First-principles data

Formula	Symmetry	Method	Remark	Result	experimental value
Cu3ScO6	Cmmm	HSE06	-	electronic contribution to the dielectric constant 9.73; refractive index 3.12; optical birefringence 0.088; optical reflectivity at photon energies below E$_g$ 0.265; electronic part of the polarisability (α$_{el}$) 18.0 Å³ per formula unit	-
TeO$_2$	C2, monoclinic	HSE06	-	electronic contribution to the dielectric constant 4.26; refractive index 2.07; optical birefringence 0.356; optical reflectivity at photon energies below E$_g$ 0.121; electronic part of the polarisability (α$_{el}$) 5.94 Å³ per formula unit	TeO2 (alpha, tetragonal paratellurite, P41212): electronic permittivity 5.38 (single crystal, along c, 300 K, FT-IR reflectance); TeO2 (phase not stated): refractive index 2.35 (visible); TeO2 (tellurite, Pbca): size of the birefringence 0.35 (single crystal, at 671 nm)
Er$_2$SiO$_4$S	Cmce, orthorhombic	r²SCAN	-	electronic contribution to the dielectric constant 4.10; ionic dielectric constant 8.82; refractive index 2.03; optical birefringence 0.077; optical reflectivity at photon energies below E$_g$ 0.115; electronic part of the polarisability (α$_{el}$) 13.5 Å³ per formula unit	-
Ba$_2$GeO$_2$S$_2$	P2$_1$/m, monoclinic	r²SCAN	-	electronic contribution to the dielectric constant 4.00; ionic dielectric constant 7.24; refractive index 2.00; optical birefringence 0.074; optical reflectivity at photon energies below E$_g$ 0.111; electronic part of the polarisability (α$_{el}$) 18.8 Å³ per formula unit	-
pyrite-type CdS2	Pa-3	HSE06	-	electronic contribution to the dielectric constant 6.14; refractive index 2.48; optical birefringence 0.000; optical reflectivity at photon energies below E$_g$ 0.181; electronic part of the polarisability (α$_{el}$) 9.63 Å³ per formula unit	-
scandium tungsten oxide (Sc$_2$WO$_6$)	P321, trigonal	HSE06	-	electronic contribution to the dielectric constant 4.49; refractive index 2.12; optical birefringence 0.080; optical reflectivity at photon energies below E$_g$ 0.129; electronic part of the polarisability (α$_{el}$) 13.5 Å³ per formula unit	-
calcium tin fluoride (Ca$_3$SnF$_2$)	Cmcm, orthorhombic	HSE06	-	electronic contribution to the dielectric constant 8.93; refractive index 2.99; optical birefringence 0.597; optical reflectivity at photon energies below E$_g$ 0.249; electronic part of the polarisability (α$_{el}$) 23.8 Å³ per formula unit	-
RbCuPdF5	Pnma	HSE06	-	electronic contribution to the dielectric constant 2.51; refractive index 1.59; optical birefringence 0.084; optical reflectivity at photon energies below E$_g$ 0.051; electronic part of the polarisability (α$_{el}$) 9.67 Å³ per formula unit	-
barium indium fluoride (BaIn$_2$F$_8$)	C2/m, monoclinic	HSE06	-	electronic contribution to the dielectric constant 2.51; refractive index 1.58; optical birefringence 0.023; optical reflectivity at photon energies below E$_g$ 0.051; electronic part of the polarisability (α$_{el}$) 11.3 Å³ per formula unit	-
RbZn$_2$(BO$_3$)Br$_2$	R32, rhombohedral	r²SCAN	-	electronic contribution to the dielectric constant 2.55; ionic dielectric constant 2.18; refractive index 1.60; optical birefringence 0.036; optical reflectivity at photon energies below E$_g$ 0.053; electronic part of the polarisability (α$_{el}$) 17.2 Å³ per formula unit	-
Pb$_3$(SeO$_3$)$_2$I$_2$	C2/c, monoclinic	HSE06	-	electronic contribution to the dielectric constant 4.67; refractive index 2.16; optical birefringence 0.235; optical reflectivity at photon energies below E$_g$ 0.135; electronic part of the polarisability (α$_{el}$) 37.5 Å³ per formula unit	-
copper tin tungsten selenide (Cu$_6$SnWSe$_8$)	F$\bar{4}$3m, cubic	HSE06	-	electronic contribution to the dielectric constant 7.24; refractive index 2.69; optical birefringence 0.000; optical reflectivity at photon energies below E$_g$ 0.210; electronic part of the polarisability (α$_{el}$) 58.1 Å³ per formula unit	-
Ba$_2$PrSbO$_6$	R$\bar{3}$, rhombohedral	HSE06	-	electronic contribution to the dielectric constant 3.85; refractive index 1.96; optical birefringence 0.017; optical reflectivity at photon energies below E$_g$ 0.105; electronic part of the polarisability (α$_{el}$) 18.6 Å³ per formula unit	-
silver mercury iodide (Ag$_2$HgI$_4$)	I$\bar{4}$, tetragonal	r2SCAN and r2SCAN+rVV10	-	electronic contribution to the dielectric constant 5.24; ionic dielectric constant 3.58; refractive index 2.29; optical birefringence 0.007; optical reflectivity at photon energies below E$_g$ 0.154; electronic part of the polarisability (α$_{el}$) 35.6 Å³ per formula unit	-
KVO2(SO4)	P212121	r²SCAN	-	electronic contribution to the dielectric constant 3.16; ionic dielectric constant 6.75; refractive index 1.78; optical birefringence 0.154; optical reflectivity at photon energies below E$_g$ 0.078; electronic part of the polarisability (α$_{el}$) 12.5 Å³ per formula unit	-
thallium aluminum chloride (TlAlCl$_4$)	Pnma, orthorhombic	HSE06	-	electronic contribution to the dielectric constant 2.93; refractive index 1.71; optical birefringence 0.051; optical reflectivity at photon energies below E$_g$ 0.069; electronic part of the polarisability (α$_{el}$) 15.8 Å³ per formula unit	-
zinc selenide (ZnSe)	R3m, rhombohedral	HSE06	-	electronic contribution to the dielectric constant 5.99; refractive index 2.45; optical birefringence 0.014; optical reflectivity at photon energies below E$_g$ 0.176; electronic part of the polarisability (α$_{el}$) 6.78 Å³ per formula unit	ZnSe (F-43m): electronic permittivity 5.7; ZnSe (cubic, F-43m): refractive index 2.6 (single crystal, at 633 nm)
silver zirconium fluoride (AgZrF$_5$)	Immm, orthorhombic	HSE06	-	electronic contribution to the dielectric constant 2.16; refractive index 1.47; optical birefringence 0.039; optical reflectivity at photon energies below E$_g$ 0.036; electronic part of the polarisability (α$_{el}$) 8.31 Å³ per formula unit	-
BaMo(BO$_3$)$_2$	P$\bar{1}$, triclinic	r2SCAN+U and HSE06	-	electronic contribution to the dielectric constant 3.50; ionic dielectric constant 8.05; refractive index 1.87; optical birefringence 0.228; optical reflectivity at photon energies below E$_g$ 0.092; electronic part of the polarisability (α$_{el}$) 13.8 Å³ per formula unit	-
Ba8Sb4OF2	I4/mmm	r2SCAN and r2SCAN+rVV10	has imaginary modes	electronic contribution to the dielectric constant 7.46; refractive index 2.73; optical birefringence 0.132; optical reflectivity at photon energies below E$_g$ 0.215; electronic part of the polarisability (α$_{el}$) 83.1 Å³ per formula unit; max. polar LO freq. 291 1/cm	-
monoclinic Na$_3$YCl$_6$	P2$_1$/c, monoclinic	HSE06	-	electronic contribution to the dielectric constant 2.64; refractive index 1.63; optical birefringence 0.008; optical reflectivity at photon energies below E$_g$ 0.057; electronic part of the polarisability (α$_{el}$) 20.5 Å³ per formula unit	-
barium hafnium zirconium oxide (Ba$_3$Hf$_2$ZrO$_9$)	P$\bar{3}$m1, trigonal	r²SCAN	-	electronic contribution to the dielectric constant 4.39; ionic dielectric constant 37.7; refractive index 2.09; optical birefringence 0.000; optical reflectivity at photon energies below E$_g$ 0.125; electronic part of the polarisability (α$_{el}$) 27.9 Å³ per formula unit	-
barium molybdenum oxide (Ba$_3$Mo$_2$O$_9$)	R$\bar{3}$c, rhombohedral	HSE06	-	electronic contribution to the dielectric constant 3.95; refractive index 1.99; optical birefringence 0.025; optical reflectivity at photon energies below E$_g$ 0.109; electronic part of the polarisability (α$_{el}$) 24.4 Å³ per formula unit	-
SrZn2O3	Immm	HSE06	-	electronic contribution to the dielectric constant 3.86; refractive index 1.97; optical birefringence 0.034; optical reflectivity at photon energies below E$_g$ 0.106; electronic part of the polarisability (α$_{el}$) 8.61 Å³ per formula unit	-